compound; space group; system; theory; remark; result; measured
ordered AlSb0.25As0.75; P-43m, cubic; -; revPBE+D3(BJ); doubtful: it includes the strain energy of another functional's geometry; formation energy referenced to the F-43m phases of AlAs and AlSb 26.13 meV atom⁻¹; -
rutile SnO2; P42/mnm; -1% biaxial strain in the (001) plane; MACE-MPA-0 (machine-learned potential); -; volume 12.4 Å3/atom; unstrained SnO2 (P42/mnm): volume = 11.92 Å³/atom (diffraction)
delafossite CuAlO2; R-3m, rhombohedral; -; DFT-PBEsol; -; bulk modulus B 184 GPa; bulk modulus = 200 GPa (high-pressure X-ray diffraction)
zinc-blende InP; F-43m, cubic; -1% uniaxial strain along [111]; Vashishta (force field); -; volume 25.2 Å3/atom; unstrained InP (F-43m): volume = 25.27 Å³/atom (diffraction)
SrBi2O6; P-31m, trigonal; on the lattice of SrSb2O6; DFT-PBEsol; -; minimum optical phonon frequency ω_min at the Γ point (imaginary modes negative) 69.75 cm⁻¹; -
hcp Os; -; +0.8% biaxial strain in the (0001) plane; DFT-r2SCAN; -; calculated E_gap 0.00 eV; unstrained Os (P63/mmc): band gap = 0 eV (a metal, no gap)
InBPSb; R3m, rhombohedral; -1.5% biaxial strain in the (0001) plane; PBE+rVV10L; -; volume 21.5 Å3/atom; -
ScAu2; I4/mmm, tetragonal; -; DFT (LDA); -; volume 17.5 Å3/atom; -
beta-PbF2; -; at 20 GPa; DFT-PBEsol; -; "a-axis lattice constant 5.562 Å; D_calc 9.466 g/cc; mean nearest-neighbor separation 2.408 Å; shortest F–X distance (X in the first shell) 2.408 Å; d_max from F to its first coordination shell 2.408 Å; relative change in volume ΔV/V0 -15.88 %"; "PbF2 (fluorite, Fm-3m) at ambient pressure: density = 7.79 g/cm³ (300 K, X-ray density); PbF2 (β, fluorite type, Fm-3m) at ambient pressure: a = 5.927 Å"
TiTaC; P3m1, trigonal; -; DFT-r2SCAN; -; volume 13.4 Å3/atom; -
hexagonal ZnTe; P6_3mc, hexagonal; +0.8% uniaxial strain along [0001]; DFT (LDA); -; "strain energy 0.514 meV atom⁻¹; uniaxial stress σ (positive in tension) 0.752 GPa"; -
L21 ZrNi2In; -; -; DFT-PBEsol; -; volume 15.1 Å3/atom; -
GaAlN2; R-3m; -; PET-OMAD-S (machine-learned potential); -; "mean κ_lat (T = 300 K) 16.86 W/(m·K); lattice contribution to the thermal conductivity normal to the c axis at room temperature 17.21 W/(m·K); κL,c(300 K) 16.16 W/(m·K); lattice thermal conductivity (κxx + κyy + κzz)/3 at room temperature with one isotope per element 16.96 W/(m·K)"; -
alpha-Sr; -; -; DFT-PBEsol; -; bulk modulus B 12 GPa; bulk modulus = 12.4 GPa (quoted experiment)
bcc V; -; at 8 GPa; revPBE; -; "DOS within ~0.2 eV of EF 1.639 states/eV per atom; Fermi velocity averaged over the Fermi surface 4.262 10⁵ m/s; directionally averaged bare plasma frequency 8.741 eV; mean ρ0 × λ over crystal directions 3.256 10⁻¹⁶ Ω m²"; V (Im-3m) at ambient pressure: plasma energy = 5.29 eV (from infrared Drude fit, optical)
rock-salt SnP; Fm-3m, cubic; -; DFT-PBEsol; -; electron-phonon resistivity at 300 K 7.0 μΩ·cm; -
BaPb2As2; P-3m1, trigonal; -; DFT-PBE; -; heat of formation -0.45 eV atom⁻¹; -
ordered Zr0.75Ti0.25N; Cmmm, orthorhombic; -; DFT-r2SCAN; -; heat of formation -1.90 eV atom⁻¹; -
rock-salt ScAs; -; +1% biaxial strain in the (001) plane; PW91; -; DOS within ~0.2 eV of EF 0.134 states/eV per atom; -
InAlSb2; P-4m2; -0.75% biaxial strain in the (001) plane; DFT-PBEsol; -; "minimum optical phonon frequency ω_min at the Γ point (imaginary modes negative) 45.22 cm⁻¹; mean κ_lat (T = 300 K) 12.84 W/(m·K); lattice contribution to the thermal conductivity normal to the c axis at room temperature 13.79 W/(m·K); κL,c(300 K) 10.94 W/(m·K); lattice thermal conductivity (κxx + κyy + κzz)/3 at room temperature with one isotope per element 12.93 W/(m·K)"; -
rock-salt LaP; Fm-3m; at 4 GPa; DFT-r2SCAN; doubtful; DOS within ~0.2 eV of EF 0.045 states/eV per atom; -
LiAsF6; R-3, rhombohedral; -; DFT-r2SCAN; -; calculated smallest direct gap 6.562 eV; -
B1 NaI; -; -; DFT-PBE; -; "elastic stiffness constant C44 6.98 GPa; Poisson's ratio νH in the Hill approximation 0.268; polycrystalline longitudinal sound velocity 2.712 km s⁻¹; polycrystalline transverse sound velocity 1.528 km s⁻¹; Debye temperature from elastic constants 154.9 K"; C44 = 7.26 GPa (NaCl type, single crystal), Poisson's ratio = 0.274 (298.15 K), longitudinal speed of sound = 2.731 km/s (NaCl structure, polycrystal, derived from elastic constants and density, VRH average), transverse speed of sound = 1.518 km/s (NaCl structure, polycrystal, derived from elastic constants and density, VRH average), Debye temperature = 164 K (cubic, single crystal)
CaCN2; R-3m; -; DFT-PBEsol; without LO-TO splitting; highest phonon wavenumber at q = 0 (without LO–TO splitting) 2055 cm⁻¹; highest zone-centre phonon = 2031 cm⁻¹ (powder, IR absorption)
half-Heusler YNiBi; -; -; PET-OMAD-S (machine-learned potential); -; "Voigt–Reuss–Hill shear modulus 53.30 GPa; aggregate Young's modulus Y (VRH) 132.9 GPa; elastic stiffness constant C11 178.7 GPa; elastic stiffness constant C12 41.68 GPa; elastic stiffness constant C44 45.03 GPa; Poisson's ratio νH in the Hill approximation 0.246"; -
rock-salt MgS; Fm-3m, cubic; +2% biaxial strain in the (001) plane, other dimensions held; HSE06@PBE; -; calculated smallest direct gap 4.599 eV; -
InAlN2; R3m; on the lattice of GaAlN2; HSE06@PBE; -; calculated E_gap 2.57 eV; Al0.5In0.5N (alloy, wurtzite, P63mc): optical gap = 2.56 eV (film, sputtered on sapphire, degenerate n-type 10^20-10^21 cm-3, Burstein-Moss shifted)
GaAl2SbAs2; I-4m2, tetragonal; -; DFT-PBEsol; doubtful; low-frequency dielectric constant 14.3; -
CdZnSe2; P-4m2; -2% uniaxial strain along [001]; GLLB-SC; -; calculated E_gap 1.78 eV; unstrained CdZnSe2 (alloy, F-43m): band gap = 2.1 eV (experimental value quoted from Adachi's 2009 compilation)
B1 SrTe; -; at 4 GPa; HSE06@PBE; -; calculated smallest direct gap 3.017 eV; SrTe (Fm-3m) at ambient pressure: smallest direct gap = 3.6 eV (optical spectroscopy)
LaIr2; Fd-3m; -; PET-OMAD-S (machine-learned potential); without LO-TO splitting; highest phonon wavenumber at q = 0 (without LO–TO splitting) 183 cm⁻¹; -
ordered Si0.5Ge0.5; R-3m, rhombohedral; -; DFT-PBEsol; -; "a-axis lattice constant 3.921 Å; length of lattice vector c 19.21 Å; D_calc 3.922 g/cc; mean nearest-neighbor separation 2.392 Å"; -